Simulation summary

PBEsol gives Zn₃Au (Pm3̄m, no. 221) a lowest optical phonon at the zone centre (negative if imaginary) of 77.16 cm⁻¹.

r2SCAN predicts that GaIn₂Te₂Se (Immm, no. 71) (-3% uniaxial strain along [010]) has a volume of 27 Å³ per atom.

PBE predicts that SnMnS₃ (R3, no. 146) has a density of states within about 0.2 eV of the Fermi level of 0.284 states/eV per atom, a spin polarisation near the Fermi level of -72.39 % and a largest spin moment on one atom of 3.933 μB.

GW (G₀W₀@PBE) gives LiSbO₂ (P4mm, no. 99) (+1.6% uniaxial strain along [110], other dimensions held) a calculated band gap of 2.4 eV.

Experimentally, InAg3 (Pm-3m) has a volume of 17.79 Å³/atom (diffraction). PET-MAD-S 1.6 (machine-learned potential) predicts that L12 InAg₃ has a volume of 18 Å³ per atom.

PBEsol gives Hf4TaC5 (R-3m) (+1% biaxial strain in the (10-10) plane) a lattice constant c of 40.01 Å, a density of 13.10 g/cm³, a mean distance to the nearest neighbour of 2.273 Å, a shortest distance from Hf to its first shell of neighbours of 2.281 Å, a longest distance from Hf to its first shell of neighbours of 2.329 Å and a strain normal to the (10-10) plane of -0.498 %.

Experimentally, CoRh2O4 (Fd-3m) has a = 8.501 Å (spinel, quenched from 1073 K, X-ray diffraction). r2SCAN gives CoRh2O4 (Fd-3m) a lattice constant a of 8.505 Å, a density of 7.097 g/cm³, a mean distance to the nearest neighbour of 1.996 Å, a shortest distance from O to its first shell of neighbours of 1.972 Å and a longest distance from O to its first shell of neighbours of 2.054 Å.

r2SCAN predicts that L12 Ni₃Si (on the lattice of Ni3Ge) (remark: doubtful) has a density of states within about 0.2 eV of the Fermi level of 0.488 states/eV per atom and a spin polarisation near the Fermi level of -29.97 %.

EAM (force field) gives AlPtW₆ (Pm3̄, no. 200) a volume of 17 Å³ per atom.

PBEsol+D3 predicts that HgCdSTe (R3m, no. 160) has a lowest optical phonon at the zone centre (negative if imaginary) of 14.46 cm⁻¹.

MACE-MPA-0 (machine-learned potential) predicts that Al₄YTb (P6/mmm, no. 191) (-1.2% biaxial strain in the (11-20) plane) has a volume of 20 Å³ per atom.

PBEsol predicts that MgCdZnO3 (P-3m1) (-2% biaxial strain in the (11-20) plane) has a lattice constant c of 15.09 Å, a density of 6.630 g/cm³, a mean distance to the nearest neighbour of 2.121 Å, a shortest distance from Zn to its first shell of neighbours of 2.085 Å, a longest distance from Zn to its first shell of neighbours of 2.183 Å and a strain normal to the (11-20) plane of 1.930 %.

PBEsol predicts that SnGe (R3m, no. 160) (+1% biaxial strain in the (0001) plane) has a strain normal to the (0001) plane of -0.631 %.

PBE predicts that CoIr (R3̄m, no. 166) (remark: not the ground state) has a lattice constant a of 2.664 Å, a lattice constant c of 12.62 Å, a density of 16.14 g/cm³, a mean distance to the nearest neighbour of 2.605 Å, a shortest distance from Co to its first shell of neighbours of 2.605 Å and a longest distance from Co to its first shell of neighbours of 2.664 Å.

EAM (force field) predicts that ZrCu (Pm3̄m, no. 221) (-0.5% uniaxial strain along [110]) has a volume of 17 Å³ per atom.

r2SCAN+rVV10 gives GePbC2 (P-6m2) a formation energy of 1.6 eV per atom.

PBE gives 2H-SiGe an elastic constant C33 of 173.2 GPa, an elastic constant C44 of 44.55 GPa, a Poisson's ratio (Hill average) of 0.190, a Vickers hardness (empirical estimate) of 8.342 GPa, a longitudinal speed of sound in a polycrystal of 6.175 km/s and a transverse speed of sound in a polycrystal of 3.819 km/s.

rSCAN predicts that Na2Be3S4 (P-6m2) (-1.2% biaxial strain in the (0001) plane) has a mean electron effective mass of 0.54 electron masses.

LDA predicts that MnAg₂GeTe₄ (I4̄2m, no. 121) (remark: not the ground state; doubtful: it includes the strain energy of another functional's geometry) has a formation energy of 0.3 eV per atom.

PBE gives AgAu (Imma, no. 74) a calculated band gap of 0.0 eV.

PBE+D3(BJ) gives Ga₂Au₂SSe₃ (P3m1, no. 156) a formation energy of -0.1 eV per atom.

r2SCAN+D3(BJ) predicts that SnTiSe₄ (P2/m, no. 10) (-3% biaxial strain in the (100) plane, other dimensions held) has a density of states within about 0.2 eV of the Fermi level of 0.213 states/eV per atom, an energy relative to the unstrained cell of 19.78 meV/atom and a mean in-plane stress, positive in tension of -4.536 GPa.

PBEsol predicts that Mn₄CdS₅ (R3̄m, no. 166) has a net magnetic moment of 1.7 μB per atom.

PBE predicts that In₂Cu₃ScO₆ (C2/m, no. 12) has a calculated smallest direct gap of 1.150 eV.